With SCAN+rVV10, we obtain for orthorhombic ordered Mo0.5W0.5Ge2 (space group #65) (at 9 GPa) a mean atomic volume of 14.1 A^3/atom.

Calculations on orthorhombic Pd3Cu2Ge (space group #65) (-3% uniaxial strain along [010]) with HSE yield a mean atomic volume of 13.7 A^3/atom.

Calculations on orthorhombic CuRh3Al4 (space group #47) with WC yield a mean atomic volume of 13.3 A^3/atom.

With r²SCAN, we obtain for monoclinic LiVSe3 (space group #8) a mean atomic volume of 25.8 A^3/atom.

With r²SCAN, we obtain for monoclinic TaP2 (tantalum diphosphide) (space group #12) a mean atomic volume of 15.9 A^3/atom.

Calculations on rhombohedral CsAsSTe (space group #160) with GAM yield a mean atomic volume of 33.2 A^3/atom.

Calculations on rhombohedral BiAsSe3 (space group #160) (at 3 GPa) with r2SCAN+rVV10 yield a mean atomic volume of 24.3 A^3/atom.

Calculations on cubic Ta2CrFe (space group #225) (+2% biaxial strain in the (001) plane) with HSE yield a mean atomic volume of 14.7 A^3/atom.

Calculations on Cs2GeCl5Br (space group I4mm) with HSE yield a mean atomic volume of 33.1 A^3/atom.

With GGA-PBEsol, we obtain for orthorhombic Ba4BiCl5 (space group #71) a mean atomic volume of 36.9 A^3/atom.

Calculations on tetragonal MoVCu2Ge4 (space group #99) with PET-OMAD-S (machine-learned potential) yield a mean atomic volume of 14.0 A^3/atom.

With WC, we obtain for ZrNbB4 (space group Pmma) (2 + 2 superlattice) a mean atomic volume of 9.6 A^3/atom.

With HSEsol, we obtain for Na2VI3F (space group Immm) a mean atomic volume of 27.8 A^3/atom.

Calculations on orthorhombic Mn3B4 (space group #71) with HSE (remark: doubtful) yield a mean atomic volume of 8.6 A^3/atom. Measurements on it find a volume of 8.24 Å³/atom (diffraction).

Calculations on AcInSe2 (space group P21/m) with GGA-PBEsol yield a mean atomic volume of 27.7 A^3/atom.

Calculations on tetragonal W2IrRh (space group #139) with r²SCAN yield a mean atomic volume of 14.8 A^3/atom.

Calculations on Sr2Au2ZnSi5 (space group Amm2) (-1% uniaxial strain along [100]) with GGA-PBEsol yield a mean atomic volume of 19.2 A^3/atom.

Calculations on tetragonal ordered Hg0.5Zn0.5Te (space group #122) (at 4.5 GPa) with DFT-LDA yield a mean atomic volume of 27.6 A^3/atom.

Calculations on monoclinic Si (silicon) (space group #11) with Tersoff (force field) yield a mean atomic volume of 20.8 A^3/atom. In the lab, Si (Fd-3m) shows a volume of 20.02 Å³/atom (300 K, diffraction).

With OFR2, we obtain for rhombohedral Mg2InN (space group #166) a mean atomic volume of 16.6 A^3/atom.

Calculations on rhombohedral Ti2Se3 (space group #167) (-0.5% biaxial strain in the (0001) plane) with OFR2 yield a mean atomic volume of 20.0 A^3/atom.

Calculations on rhombohedral GePb9 (space group #160) with HISS yield a mean atomic volume of 38.8 A^3/atom.

With PBEsol+D3(BJ), we obtain for monoclinic Ag2MgSiO4 (space group #12) a mean atomic volume of 11.0 A^3/atom.

With MS-B86bl, we obtain for rhombohedral ThOsH6 (space group #166) a mean atomic volume of 8.5 A^3/atom.